DFT results

Pb5ZnS5Te (#1) by HISS → theoretical largest spacing between adjacent energy levels near the Fermi level 1.598 eV, theoretical ε(lowest unoccupied) − ε(highest occupied) 1.598 eV
Sn5Ge3O8 (Pmm2), Pb substituting for Sn (site 4 of 5), 1 in 10 by PBEsol → theoretical largest spacing between adjacent energy levels near the Fermi level 0.256 eV, theoretical ε(lowest unoccupied) − ε(highest occupied) 0.256 eV
InGa3Te2Se2 (P3m1) by PBE0 → theoretical largest spacing between adjacent energy levels near the Fermi level 1.439 eV, theoretical ε(lowest unoccupied) − ε(highest occupied) 1.439 eV
ZnO (R3m), neutral O vacancy (site 1 of 3), 24-atom cell by DSH → theoretical largest spacing between adjacent energy levels near the Fermi level 3.201 eV, theoretical ε(lowest unoccupied) − ε(highest occupied) 3.201 eV; vs measured: undoped ZnO (phase not stated): band gap 3.2 eV (probably optical gap)
ordered In1.5Ga4.5Al6GeAs11 (#8), large pair separation by rMS-RPBEl → theoretical largest spacing between adjacent energy levels near the Fermi level 0.645 eV, theoretical ε(lowest unoccupied) − ε(highest occupied) 0.000 eV
YScAl2N4 (#160), strontium on the yttrium site, 1 in every 4 substituted by HSE06 → theoretical largest spacing between adjacent energy levels near the Fermi level 1.205 eV, theoretical ε(lowest unoccupied) − ε(highest occupied) 0.000 eV
Hg5ZnS6 (#156), neutral interstitial mercury, 36-site supercell by HSE06 → theoretical largest spacing between adjacent energy levels near the Fermi level 0.610 eV, theoretical ε(lowest unoccupied) − ε(highest occupied) 0.610 eV
delafossite YCuO2 (#166), phosphorus on the oxygen site, 1 in every 26 substituted by PBEsol → theoretical largest spacing between adjacent energy levels near the Fermi level 1.823 eV, theoretical ε(lowest unoccupied) − ε(highest occupied) 0.000 eV; vs measured: undoped YCuO2 (phase not stated): optical gap 3.5 eV
chalcopyrite ZnSnAs2, iron on the zinc site, 1 in every 8 substituted by HSE06 → theoretical largest spacing between adjacent energy levels near the Fermi level 0.651 eV, theoretical ε(lowest unoccupied) − ε(highest occupied) 0.651 eV, total spin moment per cell 4 Bohr magnetons, largest on-site spin moment 3.457 Bohr magnetons; vs measured: undoped ZnSnAs2 (I-42d): band gap 0.7 eV
AgCrP2S6 (P2/c) by HISS (remark: not the ground state) → theoretical largest spacing between adjacent energy levels near the Fermi level 2.556 eV, theoretical ε(lowest unoccupied) − ε(highest occupied) 2.556 eV, largest on-site spin moment 3.016 Bohr magnetons; vs measured: optical gap 1.32 eV (300 K, absorption onset from transmission and reflection)
Ba2CaSeO6 (#225), lanthanum on the calcium site, 1 in every 4 substituted by SCAN+rVV10 → theoretical largest spacing between adjacent energy levels near the Fermi level 1.742 eV, theoretical ε(lowest unoccupied) − ε(highest occupied) 0.000 eV
LaTeO4F (#12), neutral vacancy on the tellurium sublattice, 28-site supercell by mTASK → theoretical largest spacing between adjacent energy levels near the Fermi level 1.989 eV, theoretical ε(lowest unoccupied) − ε(highest occupied) 1.989 eV